DFT results

alpha-Ti (P63/mmc)
functional: PBEsol
bulk modulus: 120 GPa
lab value: bulk modulus 108.4 GPa (α (hcp), 293 K)

rock-salt indium(III) nitride, starting from the Pmmn structure
functional: PET-OMAD-S (machine-learned potential)
volume: 13 Å³/atom
lab value: InN (P63mc): volume 15.39 Å³/atom (diffraction)

Ta6CN2 (P312), -0.8% biaxial strain in the (10-10) plane
functional: PET-OMAD-S (machine-learned potential)
volume: 13 Å³/atom

SnMgGe2N4 (Cm)
functional: LDA
volume: 13 Å³/atom